Simulation summary

Formula  Space group  Case  experimental value  Theory  Remark  Result
NiMgO2  R-3m  -  -  rigid-ion Morse (force field)  -  energy relative to the P3m1 order -0.055 meV/atom
cubic perovskite strontium zirconium trioxide  -  at p = 3 GPa  SrZrO3 (Pnma) at ambient pressure: volume 13.79 Å³/atom (diffraction)  DFT (PBEsol)  -  volume 13.9 Å³/atom
AgCuPdSn  F-43m  -  -  DFT (PBEsol)  -  density of states within about 0.2 eV of the Fermi level 0.321 states/eV per atom; mean Fermi velocity 10.37 10⁵ m/s; elastic constant C11 132.6 GPa; elastic constant C12 137.5 GPa; elastic constant C44 60.41 GPa
Al4PN3  P-43m  -  -  optB86b-vdW  -  bulk modulus 153 GPa
CdSn2ZnO4  P4mm  at 2 GPa  -  DFT (r2SCAN)  -  calculated band gap 1.15 eV
tungstia (WO3)  Cmcm  -  -  DFT (PBE)  -  lowest optical phonon at the zone centre (negative if imaginary) 70.99 cm⁻¹
InGaSb2  P3m1  -  -  PET-MAD-S 1.6+D3(BJ) (machine-learned potential)  -  shear modulus (Hill average) 24.66 GPa; Young's modulus (Hill average) 62.81 GPa; elastic constant C11 80.94 GPa; elastic constant C12 31.50 GPa; elastic constant C13 23.11 GPa; elastic constant C33 98.74 GPa
Pb3C2Ge  P3m1  under biaxial strain of +0.75% in the (0001) plane  -  DFT (PBE)  -  lattice constant a 4.016 Å; lattice constant c 10.26 Å; density 8.325 g/cm³; mean distance to the nearest neighbour 2.402 Å; shortest distance from C to its first shell of neighbours 2.295 Å; longest distance from C to its first shell of neighbours 2.425 Å
YGaAl2N4  P3m1  -3% uniaxial strain along [0001]  -  HSEsol  -  calculated band gap 3.14 eV
BiNa2SbO4  P1  -  -  RPBE+D3  doubtful: it includes the strain energy of another functional's geometry  formation energy -1.44 eV/atom
As4P3Br3  -  2D sheet  -  revTPSS  -  calculated band gap 0.96 eV
Cd3SrO4  R-3m  -  -  DFT (PBE)  -  volume 14.3 Å³/atom